crystal  symmetry  method  E_f [eV atom⁻¹]  experiment
CsNaNbCl6  P-31c  r2SCAN+rVV10  -1.89  -
Fr2AgBr4  I4/mmm  r2SCAN+rVV10  -1.31  -
monoclinic C7H6Br2N4Zn  P2_1/c, #14  r2SCAN+rVV10  -0.13  -
orthorhombic FeAlO2Cl2  Pmm2, #25  r2SCAN+U+rVV10  -2.03  -
tetragonal HfTiMoNi  P4mm, #99  r²SCAN  -0.24  -
monoclinic C5H9NO  P2_1/c, #14  r2SCAN+rVV10  -0.27  -
triclinic C10H10Br4I2N2O2U  P-1, #2  r2SCAN+rVV10  -0.45  -
monoclinic C14H20ClN  P2_1, #4  r2SCAN+rVV10  -0.14  -
tetragonal CuMgZn2Se4  I-42m, #121  r²SCAN  -0.77  -
monoclinic Ti6Ni5Ir  C2/m, #12  r²SCAN  -0.47  -
Ti2Ge  Pnma  r²SCAN  -0.60  -
tetragonal TiFeCo2  P4/mmm, #123  r²SCAN  -0.30  -
rhombohedral Cu4SiP10  R3m, #160  r²SCAN  -0.12  -
NbVCu2Ge4  P4mm  r²SCAN  -0.19  -
orthorhombic C6H8CdN10O2  Fdd2, #43  r2SCAN+rVV10  -0.16  -
B2 ScRh  Pm-3m, #221  r²SCAN  -1.07  formation enthalpy -0.979 eV/atom
BaCu2Sb2  C2/m  r²SCAN  -0.55  -
dhcp iron monohydride  -  r²SCAN  0.07  -
V4ZnC2P  P-6m2  r²SCAN  -0.61  -
Ta7Nb2  P-3m1  r²SCAN  0.00  -
tetragonal V3W4Cr  P4/mmm, #123  r²SCAN  -0.04  -
Hf3ZrAs2P2  P3m1  r²SCAN  -1.39  -
monoclinic CaCrOTe2  C2/m, #12  r²SCAN  -1.46  -
Ba8Ag3Au  R-3m  r2SCAN+rVV10  -0.20  -
orthorhombic Fe2Al  Pnma, #62  r²SCAN  -0.19  -
(NH4)2MoCl6  C2/m  r2SCAN+U+rVV10  -0.83  -
orthorhombic Ti13In3  Amm2, #38  r²SCAN  -0.10  -
tetragonal MgIn2Sn  P4mm, #99  r²SCAN  -0.02  -
SrMgNi2In4  Amm2  r²SCAN  -0.28  -
monoclinic RbKMnI4  P2_1/m, #11  r2SCAN+U+rVV10  -1.33  -
tetragonal VCrGa  I4mm, #107  r²SCAN  -0.21  -
rhombohedral Fe3V2Sb(PO4)6  R3, #146  r2SCAN+U  -2.25  -